Calculated properties

WC gives the Pt-Pd-Mg compound PtPd2Mg in P4/mmm a computed band gap of 0.0 eV.
PBEsol predicts that MnC2 in P6/mmm (on the lattice of MnB2) has a density of states within about 0.4 eV of the Fermi level of 0.889 states/eV per atom, a highest zone-centre vibration of the computed cell of 385.5 cm⁻¹ and a largest spin moment on one atom of 1.984 μB.
MACE-MPA-0 (machine-learned potential) gives Hg2OTe in Cm a formation energy of -0.2 eV per atom.
HSE06 gives ordered Ga0.8Al0.2As0.6Sb0.4 in R3m (+2.4% (10-10) biaxial strain) a volume of 26 Å³ per atom.
r²SCAN+D3(BJ)-ATM gives the potassium thallium oxide KTlO2 in P63/mmc (using the KInO2 cell parameters) a static dielectric constant of 10.
PET-OMat-S (machine-learned potential) predicts that SrPbSe2 in P4/mmm has a formation energy of -1.3 eV per atom.
HISS predicts that the Ti-Cd compound TiCd2 in P4/nmm (using the TiAg2 cell parameters) has a density of states within about 0.2 eV of the Fermi level of 0.468 states/eV per atom.
r²SCAN gives Y2LuAlS6 in R3 (remark: without LO-TO splitting) a highest zone-center phonon of 343 cm⁻¹.
r²SCAN+rVV10 gives the vanadium tin iodide VSn2I6 in C2/m a lowest optical phonon at the zone centre (negative if imaginary) of 17.42 cm⁻¹.
rVV10 predicts that the copper zinc chloride CuZnCl3 in Cmc21 has a volume of 22 Å³ per atom.
HSE06 gives the gold aluminum selenide AuAlSe2 in R-3m a computed smallest direct gap of 2.638 eV.
Measurements on PbS (Fm-3m) find a volume of 26.06 Å³/atom (250 K, diffraction). HISS gives galena (lead monosulfide) in Fm-3m a volume of 26 Å³ per atom.
EAM (force field) predicts that the Ti-Pt-Al compound Ti2PtAl5 in Cmmm has a shear modulus (Hill average) of 31.71 GPa, a Young's modulus (Hill average) of 86.15 GPa, a Poisson's ratio (Hill average) of 0.358, a longitudinal speed of sound in a polycrystal of 5.163 km/s, a transverse speed of sound in a polycrystal of 2.426 km/s and an elastic Debye temperature of 320.0 K.
PBEsol+D3(BJ) gives AsTe2 in C2/m (+3% [001]/[010] shear strain) a lowest optical phonon at the zone centre (negative if imaginary) of 39.24 cm⁻¹.
r²SCAN predicts that Cd2ScIn3O8 in R-3m has a static dielectric constant of 11.
PET-OMat-S (machine-learned potential) gives the indium gallium aluminum arsenide In2Ga2Al3As7 in R3m a formation energy of -0.3 eV per atom.
HSE06+BSE predicts that Cs2LiSbCl6 in Fm-3m has a binding energy of the lowest direct exciton of 0.646 eV, an energy of the lowest bright exciton of 3.495 eV and a refractive index at 589 nm with excitons of 2.100.
WC predicts that the potassium lithium telluride KLiTe in P-6m2 (using the KLiSe cell parameters) has a computed smallest direct gap of 2.561 eV.
In experiments on Se (P3221) at ambient pressure, the highest zone-centre phonon is 237 cm⁻¹ (Raman-active A1 mode). rVV10 gives rhombohedral Se in R-3 (at 8 GPa) (remark: without LO-TO splitting) a highest zone-center phonon of 195 cm⁻¹.
MACE-MPA-0 (machine-learned potential) gives the Zr-Au-Zn compound ZrAu2Zn in P4/mmm a formation energy of -0.4 eV per atom.
r²SCAN gives ordered Sn0.2Ge0.8S0.2Se0.8 in R3m a formation energy of -0.2 eV per atom.
HSE06 gives the Nb-Ir-Ni compound Nb3IrNi2 in P4/mmm (using the Nb3IrPt2 cell parameters) (remark: without LO-TO splitting) a highest zone-center phonon of 197 cm⁻¹.
N12 gives Sn2CdS2Se in P3m1 (using the Pb2CdS2Se cell parameters) a computed smallest direct gap of 0.729 eV.
AM05 gives merenskyite (palladium ditelluride) (-0.75% uniaxial strain parallel to [0001]) (remark: without LO-TO splitting) a highest zone-center phonon of 179 cm⁻¹.
LDA gives RbBaSbCl6 in P312 (remark: doubtful: it relaxed to a cell whose proportions differ from the given one's by over 8%) an elastic constant C13 of 14.58 GPa, an elastic constant C33 of 16.08 GPa, an elastic constant C44 of 4.57 GPa, a Poisson's ratio (Hill average) of 0.389, a longitudinal speed of sound in a polycrystal of 2.810 km/s and a transverse speed of sound in a polycrystal of 1.198 km/s.
PBEsol predicts that ordered NaBa0.5Sr0.5Sb in P-4m2 has an elastic constant C13 of 15.28 GPa, an elastic constant C33 of 43.91 GPa, an elastic constant C44 of 9.22 GPa, a Poisson's ratio (Hill average) of 0.303, a longitudinal speed of sound in a polycrystal of 3.267 km/s and a transverse speed of sound in a polycrystal of 1.736 km/s.
HSE06 gives ordered W0.125Mo0.875 in Cmmm a density of states within about 0.2 eV of the Fermi level of 0.483 states/eV per atom.
r²SCAN gives the Hf-Pt-Cu-In compound HfPtCuIn in F-43m an electron-phonon coupling constant λ of 0.496 and an electrons' mean free path at 300 K of 4.436 nm.
In the lab, Ni3V2O8 (Cmce) shows an ordered moment of 2.4 μB (single crystal, for Ni, 0.1 K, single-crystal neutron diffraction). r²SCAN predicts that Ni3V2O8 in Cmce has a highest zone-centre vibration of the computed cell of 869.3 cm⁻¹ and a largest spin moment on one atom of 1.639 μB.
LDA predicts that the Mn-Fe compound MnFe3 in Pm-3m (remark: doubtful; without LO-TO splitting) has a highest zone-center phonon of 216 cm⁻¹.
HSE06+BSE gives nitratine (nitrate of soda) in R-3c a binding energy of the lowest direct exciton of 5.065 eV.
MACE-MPA-0 (machine-learned potential) predicts that CsGeSbBr6 in P312 has a shear modulus (Hill average) of 4.15 GPa, a Young's modulus (Hill average) of 11.04 GPa, an elastic constant C11 of 17.35 GPa, an elastic constant C12 of 9.22 GPa, an elastic constant C13 of 7.10 GPa and an elastic constant C33 of 16.28 GPa.